Calculated properties

When RbO (P-62m) is calculated with DFT (PBEsol), the static dielectric constant is 8.0.
When 4H-SiC (P63mc) (+1.6% uniaxial strain along [1-100]) is calculated with DFT (PBEsol), the static dielectric constant is 10.7. Measurements on unstrained SiC (4H, P63mc) find a static permittivity of 9.66 (300 K).
When 4H-ZnS ((0001) plane strained biaxially by -3%) is calculated with DFT (PBE), the static dielectric constant is 8.8. In experiments on unstrained ZnS (F-43m), the static permittivity is 8.9 (300 K, oscillator fit to infrared reflectivity).
When CsKMgSe2 (P-4m2) is calculated with DFT (PBEsol), the static dielectric constant is 8.7.